Simulation summary

formula, symmetry, case, functional, atomic volume [Å³/atom], expt.
NiAs-type manganese(II) selenide, -, +1% (0001) biaxial strain, GGA-PBEsol, 17.9, unstrained MnSe (P63mc): volume 24.70 Å³/atom (diffraction)
CoMgO2, "Pmc21, #26", -2.25% (001) biaxial strain, PET-OMat-S (machine-learned potential), 12.0, -
delafossite copper indium oxide, "R-3m, #166", -, SevenNet-0 (machine-learned potential), 14.2, volume 13.60 Å³/atom (diffraction)
thiospinel zinc thiochromite, -, -, MACE-MPA-0 (machine-learned potential), 18.2, volume 17.72 Å³/atom (diffraction)
TaVO5, Pm, -, PET-OMat-S (machine-learned potential), 13.0, TaVO5 (Pnma): volume 16.19 Å³/atom (diffraction)
Al3Ga4As7, "Cm, #8", -2.4% (100) biaxial strain, DFT-LDA, 21.6, -
potassium hexafluoromolybdate(III), "Fm-3m, #225", -, MACE-MPA-0 (machine-learned potential), 19.6, -
Nb3Hf2CN4, "Immm, #71", -, PET-OMAD-S (machine-learned potential), 11.0, -
TiPtAl2, Fm-3m, -, GGA-PBE, 15.2, -
AlGaIn2SbAs3, "Pmm2, #25", under uniaxial strain of +2% in the [010] direction, PET-OMAD-S (machine-learned potential), 27.1, -
CoRh, "P-6m2, #187", -, GGA-PBE, 12.9, -
LaGaO3, Imma, -1.6% biaxial strain in the (010) plane, PET-MAD-S 1.6 (machine-learned potential), 11.6, unstrained LaGaO3 (Pnma): volume 11.78 Å³/atom (diffraction)
Zr2Hf3O10, "R-3m, #166", P = 4 GPa, GGA-PBEsol, 10.5, -
CuCoSi4, "R-3m, #166", -, PET-MAD-S 1.6 (machine-learned potential), 13.5, -
CuCo, "P63/mmc, #194", -, EAM (force field), 11.5, -
defect chalcopyrite mercury indium selenide, -, -1.5% (001) biaxial strain, GGA-PBE, 30.1, unstrained HgIn2Se4 (I-4): volume 28.00 Å³/atom (diffraction)
rhombohedral LN, "R3c, #161", -, BLYP, 11.3, "volume 10.63 Å³/atom (293 K, diffraction)"
NbTaAsP, "Imm2, #44", -2.4% (010) biaxial strain, SCAN, 16.0, -
Cd5ZnS5Se, P2, -1.5% uniaxial strain along [001], GGA-PBEsol, 24.2, -
Cd3S2Se, "P3m1, #156", -, r²SCAN, 26.5, -
zinc-blende aluminum arsenide, -, -, PET-OMat-S+D3(BJ) (machine-learned potential), 22.8, volume 22.67 Å³/atom (diffraction)
Co2CaSe4, "Fd-3m, #227", -, WC, 20.9, -
hcp palladium, -, +2% (10-10) biaxial strain, GGA-PBEsol, 14.9, unstrained Pd (Fm-3m): volume 14.71 Å³/atom (diffraction)
AlInSb2, "R3m, #160", -, MACE-MPA-0 (machine-learned potential), 32.9, -